Calculated properties

tetragonal AlGa6ScN8 (P-42m) by DFT (PBEsol) → static dielectric constant 10.7
monoclinic YCuO2 (C2/m) by DFT (PBEsol) → elastic constant C44 13.40 GPa, highest zone-centre vibration of the computed cell 674.4 cm⁻¹, Poisson's ratio (Hill average) 0.374
cubic WYbF6 (Fm-3m) by r2SCAN meta-GGA → volume 18.8 Å³ per atom
WC-type ZrS (P-6m2), (10-10)-plane biaxial strain: +1% by r2SCAN meta-GGA → volume 18.1 Å³ per atom; vs lab value: unstrained ZrS (P4/nmm): volume = 19.88 Å³/atom (diffraction)